Calculated properties

rhombohedral elemental antimony (R-3m, No. 166), Ge_Sb center, 3.12% Ge / GGA-PBE (remark: doubtful) / D(E) averaged from about 0.4 eV below to about 0.4 eV above E_F 0.194 states/eV per atom
TaS2 (R-3m) / r2SCAN+D3(BJ) / D(E) averaged from about 0.2 eV below to about 0.2 eV above E_F 0.511 states/eV per atom
CGeO2Si (C2221, No. 20) / DFT-LDA / direction-averaged hole mass m_h (harmonic mean) 0.979 m0
Al6As4PSb (Cm, No. 8), Ge_Al center (site 5 of 6), 1 in 12 / GGA-PBE / unit cell dimension a 21.18 Å / b 4.099 Å / c-axis lattice parameter 7.116 Å / mean distance between the dopant and its 4 nearest neighbours 2.584 Å / volume change per atom 0.637 %
L12 Ni3Pt / r2SCAN meta-GGA / net magnetic moment μ 0.66 μB/atom; vs experimental value: saturation moment per atom 0.415 μB (Cu3Au type, 0 K, ordered state)
alpha-Ti (P63/mmc), (0001) surface, 9.3 Å film / SCAN / WF 4.60 eV; vs experimental value: work function 4.45 eV ((0001) face)
Ag2CuSn (P21/m), (010) surface, 6.8 Å film / GGA-PBE / D(E) averaged from about 0.2 eV below to about 0.2 eV above E_F 0.354 states/eV per atom
MgMnSeTe (Pm, No. 6), Ga_Mn center, 1 in 8 / GGA-PBEsol / unit cell dimension a 6.853 Å / b 3.964 Å / c-axis lattice parameter 6.887 Å / mean distance between the dopant and its 6 nearest neighbours 2.840 Å / volume change per atom 0.552 %
As3Ga4In2P3 (P3m1, No. 156), Mg_In center (next to 4 As), 1 in 6 / GGA-PBE / unit cell dimension a 4.031 Å / c-axis lattice parameter 20.36 Å / mean distance between the dopant and its 4 nearest neighbours 2.543 Å / volume change per atom -1.212 %
indium monobismuthide (P4/nmm, No. 129) / DFT-LDA / average volume per atom 29.0 A^3/atom; vs experimental value: volume 29.88 Å³/atom (diffraction)
LaAlFe2O6 (R32) / r2SCAN meta-GGA (remark: doubtful: it includes the strain energy of another functional's geometry) / E_form -2.33 eV/atom
aluminium nitride (F-43m, No. 216) / MACE-MPA-0 (machine-learned potential) / average volume per atom 10.7 A^3/atom; vs experimental value: AlN (P63mc): volume 10.43 Å³/atom (diffraction)
BiGeSbTe4, neutral V_Te center (next to 3 Bi and 3 Ge) in a sheet, 28-atom cell, from the pure elements / r2SCAN meta-GGA (remark: doubtful: it includes the strain energy of another functional's geometry) / defect formation energy 1.44 eV
CoMnNi(11-20) surface (P3m1, No. 156), 4.9 Å film / GGA-PBEsol (remark: doubtful) / mean distance to the closest neighbouring atom 2.360 Å / slab thickness between the outermost nuclei 3.729 Å / minimum nearest-neighbour distance 2.349 Å
ZrHfO4 (I-4m2), (100) surface, 8.1 Å film / GGA-PBEsol / ionization potential 6.78 eV
Hf2S2SeTe, 2D sheet / GGA-PBEsol (remark: doubtful: the cell and its end members may not have kept one structure) / enthalpy of mixing from the two-dimensional end members HfSTe and HfSSe of the same structure type 1.786 meV/atom
Al2GaN3 (P3m1, No. 156), neutral V_Al center (site 1 of 2), 24-atom cell / GGA-PBEsol / mean radial shift ⟨Δr⟩ of the defect's first neighbours (negative if inward) 0.227 Å / largest host-atom relaxation distance 0.234 Å
Si4TiV (F222, No. 22) / PET-MAD-S 1.6 (machine-learned potential) / shear modulus (VRH average) 130.8 GPa / Hill-averaged Young's modulus 305.2 GPa
As2Se3 (R-3m), sheet, 3 layers / PBE+D3(BJ) / electron affinity 4.67 eV
hexagonal lanthanum(III) oxide, F_O center (6-fold site), under +1.5% of biaxial strain in the (0001) plane, 1 in 18 / GGA-PBEsol / unit cell dimension a 3.963 Å / c-axis lattice parameter 5.930 Å / mean distance between the dopant and its 6 nearest neighbours 2.806 Å / volume change per atom -0.180 %
cuprous iodide-V, 2D sheet, 1 layer / PBE+D3(BJ) / ionization potential 4.72 eV; vs experimental value: CuI (F-43m): ionisation energy 6 eV (photoemission threshold)
BiIn2Sb (P4mm, No. 99) / PBE+D3 / D(E) averaged from about 0.4 eV below to about 0.4 eV above E_F 0.347 states/eV per atom
bcc elemental iron(001) surface (Im-3m, No. 229), 5.7 Å film / r2SCAN meta-GGA (remark: doubtful: it includes the strain energy of another functional's geometry) / γ_surf 2.40 J/m^2; vs experimental value: Fe (δ, Im-3m): mean surface energy 2.08 J/m² (solid at melting point)
AuIn4 (Ccce), (001) surface, 9.6 Å film / GGA-PBEsol / WF 3.90 eV